DFT results

MACE-MPA-0 (machine-learned potential) predicts that V2MoAu in P4/nmm has an incompressibility of 204 GPa. MACE-MPA-0 (machine-learned potential) gives Zr2Si3C5 in I-4m2, #119 a C44 of 20.82 GPa and a Hill-averaged Poisson ratio of 0.396. HSE06 predicts that ScNbAl4 in F-43m, #216 (remark: without LO-TO splitting) has a highest optical phonon frequency at Γ of 523 cm⁻¹. PET-MAD-S 1.6 (machine-learned potential) predicts that LuZrZnCd in I4/mmm (remark: without LO-TO splitting) has a highest optical phonon frequency at Γ of 167 cm⁻¹. MACE-MPA-0 (machine-learned potential) gives ScInBiO2 in I4mm, #107 (ε_biax = +2.4% in the (001) plane, all other strains zero) (remark: without LO-TO splitting) a highest optical phonon frequency at Γ of 494 cm⁻¹. PBEsol predicts that BaCN2 in C2/m, #12 has an incompressibility of 53 GPa. As measured, BaCN2 (tetragonal, I4/mcm) has a bulk modulus of 69 GPa (powder, 300 K, high-pressure synchrotron X-ray diffraction in diamond anvil cell). PET-MAD-S 1.6 (machine-learned potential) gives Al2PBi in I-42d, #122 a formation enthalpy of -0.30 eV per atom. r2SCAN+rVV10 gives Sc4TiVPt6 in C2/m a formation enthalpy of -1.09 eV per atom. HSE06 predicts that CsKFeGeTe4 in I222 has a calculated VBM–CBM gap of 1.18 eV. r2SCAN gives Mn3FeAl4 in P4/mmm, #123 (ε_biax = +3% in the (110) plane, all other strains zero) (remark: doubtful: the cell isn't fully relaxed) a calculated VBM–CBM gap of 0.00 eV. HSE06 gives In5NP2As2 in R3m, #160 (ε_biax = -2.4% in the (0001) plane, all other strains zero) a calculated VBM–CBM gap of 0.00 eV. sX-LDA predicts that B1 NbC has a calculated VBM–CBM gap of 0.00 eV. When NbC (Fm-3m) is measured, the band gap is 0 eV (a metal, no gap).